| Compound | Symmetry | measured | Theory | Atomic volume [Å^3/atom] |
|---|---|---|---|---|
| Pd3 Pt3 Rh1 | R-3 | - | GGA-PBEsol | 14.6 |
| Hg1 Mg1 S4 Se4 Zn6 | Fmm2 | - | r²SCAN | 22.2 |
| Ba2ZnNAs | P21/m | - | PET-MAD-S 1.6 (machine-learned potential) | 26.0 |
| Pd2 Sc1 Y1 | P4/mmm | - | r²SCAN | 19.6 |
| Ga8 Pt6 Si1 | R-3 | - | PET-MAD-S 1.6 (machine-learned potential) | 16.3 |
| Hg1 S2 Se1 Zn2 | R3m | - | Stillinger-Weber (force field) | 22.3 |
| As5 Sb3 Sc10 Se2 | Pm | - | GGA-PBEsol | 21.2 |
| wurtzite silicon carbide | - | volume 10.34 Å³/atom (diffraction) | PET-MAD-S 1.6 (machine-learned potential) | 10.4 |
| stishovite (silicon dioxide) | - | volume 7.79 Å³/atom (diffraction) | rigid-ion Morse (force field) | 8.4 |
| In1 Ni3 Sn2 | Cmcm | - | r²SCAN | 17.1 |
| Cs1 Cu1 S1 | Cmcm | - | HSE | 34.7 |
| As2 Fr4 Hg1 | C2/m | - | PET-MAD-S 1.6 (machine-learned potential) | 48.0 |
| Br1 Cl2 Li1 Mg1 | P2_1/m | - | r²SCAN+D3(BJ) | 21.7 |
| Au1 Ca1 P1 Sr1 | Cm | - | HSE | 30.1 |
| Ca1 Ru2 S6 | P-31m | - | GGA-PBEsol | 17.7 |
| Rh3 V2 | Immm | - | r²SCAN+SOC | 13.5 |
| Ag1 Bi1 Sn1 | I4mm | - | PET-OMat-S (machine-learned potential) | 25.9 |
| KPbBi | P63mc | - | r²SCAN | 40.1 |
| TiNi5 | Cmmm | - | GGA-PBEsol | 11.0 |
| Ta7NbC4 | Pm | - | PET-OMat-S (machine-learned potential) | 14.0 |
| CrMoCN | P3m1 | - | MACE-MPA-0 (machine-learned potential) | 9.2 |
| Cu2 Se1 Y2 | P-6m2 | - | GGA-PBEsol | 20.8 |
| In2 Se6 Ti3 | C2/m | - | MACE-MPA-0 (machine-learned potential) | 23.8 |
| ordered In0.5Ga0.5P | Cmmm | - | r²SCANh | 23.9 |
| ordered BaMg0.25Cd0.75 | Im-3m | - | GGA-PBEsol | 36.4 |
| Au2 Ru1 Y3 | P4/mmm | - | PET-OMat-S (machine-learned potential) | 22.1 |
| C1 Ge2 Pb1 Si6 | Cm | - | GGA-PBEsol | 19.5 |
| Hf3 Si2 | P4/mbm | - | SOGGA | 17.4 |
| As1 Te1 Y2 | C2/m | - | MACE-MPA-0 (machine-learned potential) | 27.0 |
| Ga1 Hf2 Ni4 Zn1 | P-3m1 | - | GGA-PBEsol | 13.9 |
| Mg8Si3GeO16 | Pm | - | GGA-PBEsol | 10.5 |
| SrPd2Bi | Pmmn | - | r²SCAN | 24.6 |